Simulation summary

With r²SCAN+rVV10, we obtain for Sb2Se2Te [R3m] a unit cell dimension a of 4.119 Å and a c of 29.59 Å. As measured, it has a = 4.112, c = 29.495 Å (diffraction).